B1WC predicts that BaPb2Te3 (#164) has a calculated E_gap of 1.81 eV.
B3LYP gives Cd4Te3Se (#215) a calculated E_gap of 1.67 eV.
evGW0@PBEsol gives K2CdTiO4 (#82) (strained +3.38% in shear between [001] and [110]) a calculated E_gap of 4.83 eV.
PBEsol+DMFT predicts that WCr3P6Sb2 (#8) has a calculated E_gap of 0.00 eV.
rMS-RPBEl gives AlNb2Mo (#71) a calculated E_gap of 0.00 eV.
mBJ predicts that PbCd3S4 (#6) has a calculated E_gap of 2.08 eV.
DD-RSH-CAM predicts that C26H18N4Ni (#36) (external pressure of 1.5 GPa) has a calculated E_gap of 2.79 eV.
HSE06 hybrid DFT gives NaHoS2 (#166) (remark: not the ground state) a calculated E_gap of 3.21 eV.
HSE06 hybrid DFT predicts that GeSi5 (P2/c) (+3% biaxial strain in the (001) plane, other dimensions held) has a calculated E_gap of 0.87 eV.
HSE06 hybrid DFT gives Pb2Sn6Se7S (Cm) (+2% biaxial strain in the (010) plane, other dimensions held) a calculated E_gap of 0.94 eV.
GGA-PBEsol predicts that SrSnS3 (#63) has a calculated E_gap of 0.20 eV.
rev-vdW-DF2 predicts that Mo2VSe4Te2 (P3m1) has a calculated E_gap of 0.00 eV.
HSE12s gives Rh2Mg3 (#164) a calculated E_gap of 0.00 eV.
rev-vdW-DF2 gives Hf2Pt2S3Se5 (#156) (+1% uniaxial deformation along [1-100]) (remark: doubtful: the gap is so narrow that the bands may be crossed or inverted) a calculated E_gap of 0.09 eV.
HSE06 hybrid DFT gives Ga3Al5Sb7As (#160) a calculated E_gap of 0.81 eV.
Experimentally, BiTaO4 (P-1) has a band gap of 2.77 eV (powder, UV-visible diffuse reflectance). PBE0@PBE predicts that bismuth tantalate (#115) has a calculated E_gap of 3.28 eV.